DFT results

Li4HF3 in Pm-3m, -1.5% uniaxial strain along [111] by HSE06 → calculated smallest direct gap 8.694 eV, energy relative to the unstrained cell 1.028 meV/atom, uniaxial stress, positive in tension -2.110 GPa
ordered Ni2Ge0.5Si0.5 in P4/mmm by PBEsol → volume 12.6 Å³/atom
V2FeIr3 in Cmmm by r2SCAN+rVV10 (remark: doubtful: it includes the strain energy of another functional's geometry) → formation energy -0.47 eV/atom
TaZnIn2 in P4/mmm by MACE-MPA-0 (machine-learned potential) → formation energy 0.22 eV/atom
Ca2Si3O8 in C2/m, -0.5% biaxial strain in the (001) plane by PET-OMat-S (machine-learned potential) → volume 10.7 Å³/atom
ZnCu7 in Fm-3m by HSE06 → density of states within about 0.2 eV of the Fermi level 0.226 states/eV per atom
KLiMnCl6 in P312 by r2SCAN → largest spin moment on one atom 2.995 μB
Hf2Si in Pnma by HSE12 → density of states within about 0.4 eV of the Fermi level 0.435 states/eV per atom, energy relative to the I4/mcm structure 188.9 meV/atom
ordered HgPbS0.5Se1.5 in P3m1 by MACE-MPA-0 (machine-learned potential) → volume 34.7 Å³/atom
GaBP2 in R3m by r2SCAN → hole mass (harmonic mean over directions) 0.273 m_e, shear modulus (Hill average) 84.34 GPa, Young's modulus (Hill average) 202.8 GPa, elastic constant C11 220.8 GPa, elastic constant C12 51.52 GPa
ordered In0.25Al0.75Sb0.25As0.75 in P3m1 by TASK → mean electron effective mass 0.15 m_e
Ti2NbNi3Cu3Al3 in Imm2, at 15 GPa by HSE06 → density of states within about 0.4 eV of the Fermi level 0.205 states/eV per atom
PdCu2Al in P4/mmm by LAK → density of states within about 0.2 eV of the Fermi level 0.389 states/eV per atom, mean Fermi velocity 6.928 10⁵ m/s
AgCuCl6 in R-3 by PBEsol → density of states within about 0.2 eV of the Fermi level 0.793 states/eV per atom
C14H10N4O4 in P-1, at 0.5 GPa by MS0 → calculated smallest direct gap 3.244 eV
CsLiTlBi in R3m by MGGAC → mean electron effective mass 0.31 m_e
In4AlN4As in R3m, +1.2% uniaxial strain along [0001] by PBEsol → uniaxial stress, positive in tension 1.003 GPa
AgTe2O5 in C2/c, +0.8% biaxial strain in the (001) plane by r2SCAN+D3(BJ) → volume 15.0 Å³/atom
ordered Cs0.5Rb0.5HCl2 in I422 by LDA → calculated band gap 4.94 eV
Mn14FeGa in Amm2 by SevenNet-0 (machine-learned potential) (remark: without LO-TO splitting) → highest zone-center phonon frequency 310 cm-1
In3O in P6_322 by MACE-MPA-0 (machine-learned potential) → volume 22.5 Å³/atom
chalcopyrite CuAlSe2, +1.5% biaxial strain in the (100) plane by MS-B86bl → mean electron effective mass 0.14 m_e
γ-MnS in P6_3mc, spins up-down-up-down by rev-vdW-DF2 → net magnetic moment 0.00 μB/atom
ScHfAl4 in F-43m by r2SCAN → volume 17.4 Å³/atom
TiWAl6 in C2/m by PET-OMat-S (machine-learned potential) → bulk modulus 123 GPa
Cs3Na3P2 in P3m1 by MACE-MPA-0 (machine-learned potential) → volume 39.4 Å³/atom
C3Si3N8 in P-6 by PET-OMAD-S (machine-learned potential) → formation energy -0.26 eV/atom
CaSnTeO6 in P312, +2% uniaxial strain along [1-100] by HSE06 → mean electron effective mass 0.41 m_e
C14H14N4O4 in P-1 by SevenNet-l3i5+D3(BJ) (machine-learned potential) (remark: doubtful: it relaxed to a cell whose proportions differ from the given one's by over 8%) → volume 9.3 Å³/atom; vs expt.: volume 9.93 Å³/atom (298 K, diffraction)
YBi in Pm-3m by MACE-MPA-0 (machine-learned potential) (remark: without LO-TO splitting) → highest zone-center phonon frequency 85 cm-1
CaVNO2 in I4/mcm by HSE06 (remark: doubtful) → calculated band gap 0.38 eV
BiAsTe3 in C2/m by r2SCAN+D4+SOC → volume 32.3 Å³/atom